Computed values

- Pb2ZnWO6 [Fm-3m]: HSE computed band gap 3.7 eV
- ZrSnSe3 [R-3]: HSE06+D3 computed band gap 0.5 eV [observed: ZrSnSe3 (orthorhombic needle-like phase, Pnma): band gap = 1.0 eV (single crystal, 300 K, spectroscopic ellipsometry)]
- Ca2NiSi2 [C2/m]: GGA-PBE computed band gap 0.0 eV
- SrAl2Ge2 [P-3m1]: HSE computed band gap 0.0 eV
- alpha-BeCl2 [Ibam]: r²SCAN0 computed band gap 9.0 eV
- BaMgTl [P63/mmc]: r²SCAN computed band gap 0.0 eV
- Cs2AuInI6 [I4/mmm]: HSE computed band gap 0.7 eV
- TaMoO4 [P2/c]: r²SCANh computed band gap 2.3 eV
- ZrTeSe [P3m1]: r²SCAN+D4 computed band gap 0.0 eV
- MnFe2TiO6 [R3]: r²SCAN+U computed band gap 1.5 eV
- SrZnSi2N4 [P21]: HSE computed band gap 3.5 eV
- cubic Laves phase HfW2: r²SCAN computed band gap 0.0 eV
- TlGaO2 [R32]: DD-r²SCANH with spin-orbit coupling computed band gap 3.9 eV
- KLuTe2 [P63/mmc]: HSE computed band gap 2.1 eV
- LaF3 [P63/m]: HSE computed band gap 9.8 eV [observed: LaF3 (P-3c1): band gap = 9.7 eV]
- α-tetraphosphorus pentasulfide: HSE computed band gap 3.1 eV